Simulation summary

Sr2CuO3 [#71], (100) biaxial strain, ε = +3%; r²SCAN; V/N: 15 Å3/atom [experiment: unstrained Sr2CuO3 (Immm): volume 14.54 Å³/atom (diffraction)]
TaPt2 [#71]; r²SCAN; V/N: 16 Å3/atom [experiment: TaPt2 (Cmcm): volume 15.90 Å³/atom (diffraction)]
L10 CoNi, input structure: Cmmm, No. 65; PET-OMat-S (machine-learned potential); V/N: 11 Å3/atom
beta-TaNO [#14]; r²SCAN; V/N: 11 Å3/atom [experiment: volume 10.66 Å³/atom (diffraction)]
AgZnPS2O2 [#5]; r²SCAN; V/N: 18 Å3/atom
In4AlP2Sb3 [Imm2]; r²SCAN; V/N: 30 Å3/atom
Ba2Cu2PAs [#187], (10-10) biaxial strain, ε = -3%; GGA-PBEsol; V/N: 22 Å3/atom
Cu5Si [#189]; MACE-MPA-0 (machine-learned potential); V/N: 12 Å3/atom
TaS2 [#166]; vdW-DF-cx; V/N: 19 Å3/atom [experiment: TaS2 (Fmm2): volume 35.06 Å³/atom (diffraction)]
WFe4 [#87]; PET-OMat-S (machine-learned potential); V/N: 12 Å3/atom
CdO [#225]; r²SCAN; V/N: 13 Å3/atom [experiment: volume 12.94 Å³/atom (diffraction)]
SiSe2 [#164]; HSE06+D3; V/N: 22 Å3/atom [experiment: SiSe2 (Ibam): volume 28.28 Å³/atom (diffraction)]
ordered AlP0.2Sb0.8 [#160], (0001) biaxial strain, ε = +1%; r²SCAN; V/N: 28 Å3/atom
Sc4Ru [I4/m]; PET-OMat-S (machine-learned potential); V/N: 22 Å3/atom
Sr2Pd3AuBi4 [#115]; HSE; V/N: 26 Å3/atom
InAl2BN4 [#10]; GGA-PBEsol; V/N: 9 Å3/atom
Co2PdFe4 [I4mm], +1.6% biaxial strain in the (110) plane; MACE-MPA-0 (machine-learned potential); V/N: 13 Å3/atom
HfRuRhIn [#131]; r²SCAN; V/N: 17 Å3/atom
Sr2MnO3 [#15], (001) biaxial strain, ε = +2%; r²SCAN (remark: not the ground state); V/N: 16 Å3/atom
NaAuS2 [C2/m]; optPBE-vdW; V/N: 23 Å3/atom
Cu2ZnSiSSe3 [#1]; PET-OMAD-S (machine-learned potential); V/N: 20 Å3/atom
C10H6Cl2N2O4 [#2]; r2SCAN+D3(BJ); V/N: 11 Å3/atom [experiment: volume 12.06 Å³/atom (200 K, diffraction)]
WMn2AlB4 [Pmmm]; r²SCAN (remark: doubtful); V/N: 9 Å3/atom
Sr3Zn2Sn2 [Immm], -1.5% biaxial strain in the (001) plane; r²SCAN; V/N: 30 Å3/atom
C6H6In2Cl2Se4 [#2], at a pressure of 1 GPa; r2SCAN+D4; V/N: 17 Å3/atom
HfZr2S3Se3 [#146]; DFT-LDA; V/N: 22 Å3/atom
NaVN2 [Fd-3m]; r²SCAN; V/N: 17 Å3/atom
Ti2TaAl3 [Cmmm]; GGA-PBEsol; V/N: 16 Å3/atom
WAlO4 [#65], under uniaxial strain of +1.5% in the [010] direction; r²SCAN; V/N: 10 Å3/atom [experiment: unstrained WAlO4 (C2/m): volume 9.78 Å³/atom (diffraction)]
CsBiSSe [R3m], +1.6% biaxial strain in the (0001) plane; r²SCAN; V/N: 33 Å3/atom
Ta2B [#140]; GGA-PBEsol; V/N: 13 Å3/atom [experiment: volume 13.56 Å³/atom (diffraction)]
C20H17N3O3 [P1], at 2 GPa; r2SCAN+D3(BJ); V/N: 8 Å3/atom [experiment: C20H17N3O3 (P1) at ambient pressure: volume 10.45 Å³/atom (293 K, diffraction)]